First-principles data

MACE-MPA-0 (machine-learned potential) predicts that Fe2PtNiN [P4/mmm, no. 123] has a volume of 11.2 Å³ per atom.
PET-OMat-S (machine-learned potential) predicts that Ga7P6Sb [R3m, no. 160] has a volume of 22.0 Å³ per atom.
r2SCAN gives ordered AlAs0.4Sb0.6 [R-3m, no. 166] (uniaxially strained by +2% along [0001]) a volume of 21.5 Å³ per atom.
HSE06 predicts that MgCd7SeTe7 [Pmm2] has a volume of 34.3 Å³ per atom.
HSEsol predicts that RuCuAl2 [P4/mmm, no. 123] has a volume of 12.9 Å³ per atom.
mBEEF predicts that Ba4Bi2Se [I4/mmm, no. 139] has a volume of 47.7 Å³ per atom.
LDA predicts that Fe2Ru4InGa [P4/mmm, no. 123] has a volume of 13.3 Å³ per atom.
r²SCAN+D3(BJ) gives Ta4Se3S5 [Cm] (Cm order with 50% unlike pairs) a volume of 20.9 Å³ per atom.
HSE06+D3 predicts that C8H6O2 [P2_1/c, no. 14] has a volume of 10.3 Å³ per atom.
HSE06+D3 gives C18H12 [C2/c, no. 15] (at a pressure of 0.5 GPa) a volume of 9.1 Å³ per atom. In experiments on C18H12 (C2/c) at ambient pressure, the volume is 9.49 Å³/atom (125 K, diffraction).
HSE06+D3 predicts that CO2 [P42/mnm] (at 0.5 GPa) (remark: doubtful: two programs disagree under rVV10) has a volume of 14.3 Å³ per atom. As measured, CO2 (Pa-3) at ambient pressure has a volume of 14.82 Å³/atom (150 K, diffraction).
PBEsol gives Pb2TiO4 [I4/mmm] (at 9 GPa) a volume of 13.1 Å³ per atom.
HISS gives FeF2 [I4/mmm, no. 139] a volume of 10.8 Å³ per atom. In experiments on FeF2 (P42/mnm), the volume is 12.17 Å³/atom (diffraction).
HSE06 predicts that LuNi4Ga2Al [R-3m, no. 166] ((10-10) biaxial strain, ε = +0.5%) has a volume of 14.0 Å³ per atom.
PBEsol+D3 predicts that CuAsN2 [I-42d, no. 122] has a volume of 11.1 Å³ per atom.
PET-OMat-S (machine-learned potential) gives Cs2SnBrCl3I2 [Amm2, no. 38] a volume of 41.2 Å³ per atom.